LiScAs2O7 in C2 by hybrid DFT (HSE06) -> calculated band gap 5.58 eV
inverse spinel MgGa2O4 in Imma, -1.6% uniaxial strain along [010] by HSE06@PBE -> calculated band gap 4.53 eV
Ga3P2Sb in P3m1 by DFT-LDA -> calculated band gap 0.00 eV [lab value: Ga3P2Sb (alloy, F-43m): band gap 1.7 eV (film, spectroscopic ellipsometry)]
ordered TiSi0.5Ge0.5 in Pmmm, #47, applied [001]–[010] shear of +3.38% by DFT-LDA -> calculated band gap 0.00 eV
YSc7N8 in P2/m, -4.5% biaxial strain in the (001) plane by DFT (r2SCAN) -> calculated band gap 0.00 eV
Hf5Nb3 in Pm, #6 by DFT (PBEsol) -> calculated band gap 0.00 eV
Ge5Si in P3m1, #156 by hybrid DFT (HSE06) -> calculated band gap 0.98 eV
KYS2 in R-3m, #166, -1.5% uniaxial strain parallel to [1-100] by DFT (PBEsol) -> calculated band gap 2.18 eV [lab value: KYS2 (R-3m): optical gap 4.01 eV (at room temperature, from photoluminescence excitation spectra, on an Eu-doped single crystal)]
hexagonal BN by PW91 -> calculated band gap 3.52 eV [lab value: band gap 6.1 eV (h-BN)]
MnBiO4 in Cmcm, #63 by rSCAN -> calculated band gap 0.00 eV
Ni3S2 in R32, -1.5% biaxial strain in the (0001) plane by DFT (PBE) -> calculated band gap 0.00 eV [lab value: unstrained Ni3S2 (R32): band gap 0 eV (a metal, no gap)]
Fe4GeSi3 in R3, -2% biaxial strain in the (0001) plane by DFT (PBE) (remark: doubtful: the gap is so narrow that the bands may be crossed or inverted) -> calculated band gap 0.05 eV
TaMo3S5Se3 in P3m1, +3% biaxial strain in the (0001) plane, other dimensions held by r2SCAN+D3(BJ) -> calculated band gap 0.00 eV
NiPtAu2 in P-6m2, #187 by DFT (r2SCAN) -> calculated band gap 0.00 eV
TlBi in Pm-3m, #221 by PBEsol+SOC -> calculated band gap 0.00 eV
ScZnInO4 in R3m, #160, -2.4% [11-20] uniaxial strain, lateral dimensions fixed by DFT-LDA -> calculated band gap 1.84 eV
AlB3N2P2 in Pmm2, #25 by HSE06@PBE -> calculated band gap 0.60 eV
Hg3Bi2S2Cl8 in C2/m, #12, (001) in-plane biaxial strain of -3%, no out-of-plane cell relaxation by PBE0@PBE -> calculated band gap 4.85 eV [lab value: unstrained Hg3Bi2S2Cl8 (C2/m): band gap 3.26 eV (optical measurement)]
RhO2, atomically thin sheet by DFT (r2SCAN) -> calculated band gap 0.00 eV
LaYGa2O6 in R32, #155, pressure: 15 GPa by HSE06@PBE -> calculated band gap 6.02 eV
ordered Hf0.25Zr0.5Ti0.25O2 in Pm, #6, applied [010]–[100] shear of +3.6% by hybrid DFT (HSE06) -> calculated band gap 3.88 eV
BaTiO3 in Amm2, #38, -0.8% isotropic strain within the (001) plane by PBE0 (remark: doubtful: the step to a band edge, which was taken from another method's bands, may not hold here) -> calculated band gap 4.28 eV [lab value: BaTiO3 (P4mm): band gap 3.3 eV (n-type)]
Sn2AsF in Pmn21, #31 by PBE0@PBE -> calculated band gap 1.24 eV
In2Ga2Bi3F3 in R3, #146 by hybrid DFT (HSE06) -> calculated band gap 0.00 eV
ZnSiN2 in R-3m, #166, applied [0001]–[11-20] shear of +1.8% by GLLB-SC -> calculated band gap 3.72 eV
MoAl in R-3m, #166 by DFT-LDA -> calculated band gap 0.00 eV
rutile SnO2, relaxed from the rutile structure by DFT (PBEsol) -> calculated band gap 0.86 eV [lab value: band gap 3.3 eV (powder, diffuse-reflectance absorption edge)]
ordered W0.5Mo0.5Se2, atomically thin sheet by PBE+SOC -> calculated band gap 1.29 eV
HfSnS2Se2, atomically thin sheet, uniaxially strained in-plane by +3%, normal to a shortest lattice vector, remaining dimensions unchanged by PBE+SOC -> calculated band gap 0.00 eV
HfZr2O6 in Immm, #71, pressure: 16 GPa by DFT (PBEsol) -> calculated band gap 3.53 eV
MgZn5Se6 in Pmm2 by HSE06@PBE -> calculated band gap 2.51 eV
InBiS2 in P-6m2, #187 by DFT (PBEsol) -> calculated band gap 0.00 eV